Computed values

- c-BP: DFT-PBEsol static relative permittivity 9.5 [experimental value: static permittivity = 11]
- monoclinic Ge2SeTe (Cm, monoclinic), under biaxial strain of -1% in the (010) plane: SevenNet-l3i5 (machine-learned potential) volume per atom 25.7 A^3/atom